Simulation summary

At the r²SCAN+U level, the CaFeO5As(012) surface (space group P2_12_12_1) (remark: may be polar) shows an E_surf of 0.8 J m-2. According to DFT (LDA), Ti4CN3 (space group Pm-3m) has an E_form of -1.9 eV per atom. At the DFT-r2SCAN level, the In2CdSeS3(121) surface (space group Imm2) shows an E_surf of 0.5 J m-2. At the r²SCAN+rVV10 level, a neutral silver vacancy (V_Ag) in AgTlTe (space group Pnma) shows a vacancy-induced Δμ_tot of 0.00 μ_B. At the MS2 level, Al4Co (space group Cmmm) shows a total magnetic moment per atom of 0.0 μB per atom. At the DFT-r2SCAN level, the CuAu-I ordered In0.5Ga0.5As(112) surface (remark: on (112), C next to In, H to As) shows a CH4 dissociation barrier relative to the adsorbed molecule at the r2SCAN level of 1.87 eV, a ΔE‡_diss from CH4(g) (r²SCAN) of 1.768 eV, a DFT-r2SCAN energy of side-by-side CH4 dissociation products of 0.50 eV and a r2SCAN transition-state energy for CH4 dissociation of 1.77 eV. According to the study of a defect (r²SCAN, against HSE06's band edges), interstitial Cd in MgGa2GeN4 (space group I-42m) has a ΔEf of the defect at midgap under optimal growth conditions for its formation of 4.67 eV and a ΔEf of the interstitial (EF at mid-gap, μ of the pure element) of 4.67 eV. At the r²SCAN+rVV10 level, Ga2SbSe (space group I4_1/amd) shows a density ρ of 6.50 g/cm^3, an E_hull (compound itself excluded from the hull) of 230 meV per atom, an E_coh of 3.10 eV per atom and a DOS(EF) of 0.29 per eV per atom. According to a learned potential (on structures that it relaxed and DFT didn't), Ir3Co (space group I4/mmm) (ion: Ir, by: vacancy, directions: 1) has a MLIP migration energy for vacancy-mediated Ir diffusion along the most favorable pathway of 2.27 eV. At the DFT-r2SCAN level, Sc5AsS4 (space group Immm) shows a compression modulus of 102 GPa. According to DFT-r2SCAN, the Zr8N5(22-1) surface (space group C2/m) has an E_surf of 2.1 J m-2. At the HSE06+D3 level, CdAg2GeTe2Se2 (space group C2) shows an average volume per atom of 28 Å³ per atom. According to DFT-r2SCAN, CuNb5 (space group Cmmm) has a compression modulus of 172 GPa. At the DFT-r2SCAN level, Y3GaO6 (space group Ia-3) shows a density ρ of 5.27 g/cm^3, an E_hull (compound itself excluded from the hull) of 145 meV per atom and an E_coh of 6.53 eV per atom. At the r²SCAN+U level, ZnV3O8 (space group Iba2) shows a surface oxygen vacancy formation energy of 3.84 eV. According to DFT-r2SCAN, the BiPd6Sb(221) surface (space group Pmma) has an E_surf of 1.1 J m-2. According to G₀W₀@r²SCAN (with r²SCAN's spin-orbit coupling added), chalcopyrite LiGaTe2 (space group I-42d) has a smallest direct bandgap in single-shot GW (G₀W₀) with spin–orbit effects of 2.74 eV and a calculated offset of the smallest direct gap above the band gap in G0W0 with SOC of 0.04 eV. According to r²SCAN+rVV10, AgHg2GaSe4 (space group I-4) has a compression modulus of 53 GPa. At the r²SCAN+rVV10 level, Hf4Bi3Te (space group Pmmn) shows a compression modulus of 49 GPa. At the r²SCAN+rVV10 level, GaLa3O (space group Pm-3m) shows a density ρ of 6.73 g/cm^3, an E_hull (compound itself excluded from the hull) of 1 meV per atom, an E_coh of 5.27 eV per atom and a DOS(EF) of 0.54 per eV per atom. Measurements on NiHf2 (I4/mcm) find a volume of 17.95 Å³/atom (diffraction). At the DFT (LDA) level, NiHf2 (space group I4/mcm) shows an average volume per atom of 17 Å³ per atom. According to DFT-r2SCAN, NbMn2 (space group P63/mmc) (no spin) has an elastic shear modulus of 64.2 GPa and a Young's modulus of elasticity of 178 GPa. According to DFT-HSE06, SnIn2Se (space group I-42d) has a calculated smallest direct band-gap energy Eg,dir of 0.12 eV. According to DFT-r2SCAN, Li7FeTa8O24 (space group P1) has a density ρ of 7.71 g/cm^3, an E_hull (compound itself excluded from the hull) of 136 meV per atom and an E_coh of 6.44 eV per atom. At the DFT-r2SCAN level, the Nb2MnO6(310) surface (space group Pbcn) shows an E_surf of 1.0 J m-2. According to DD-RSH-CAM with spin-orbit coupling, Pa2Pb2O7 (space group Cmmm) has a calculated VBM–CBM gap of 3.7 eV. According to DFT-HSE06, layered perovskite Nb2Sr2O7 (space group Cmc2_1) has an E_form of -3.0 eV per atom. According to DFT-r2SCAN, RuZr2 (space group Fd-3m) has a Wulff-averaged surface energy of 1.85 J m-2, a flatness of the equilibrium crystal habit of 1, a degree of elongation of the equilibrium particle shape of 1, a Wulff shape sphericity Ψ of 0.99 and a 5 nm particle formation energy of -0.088 eV per atom. According to r²SCAN+rVV10, AlNb2 (space group P4_2/mnm) has an average volume per atom of 17 Å³ per atom. According to DFT-r2SCAN, MnFe2Ga3 (space group Cmmm) has an E_form of -0.2 eV per atom. At the DFT-r2SCAN level, interstitial manganese (Mn_i) in Zr2YN3 (space group I4/mmm) shows an excess volume of the cell with one added Mn atom over the pristine cell of 16.0 Å^3 and a ΔM_tot of the cell on adding one Mn atom of 0.00 μ_B. Experimentally, Ru (P63/mmc) has a work function of 4.6 eV (metallic Ru on electrode surface). According to DFT-r2SCAN, the Ru(10-11) surface has a work function φ of 5.0 eV.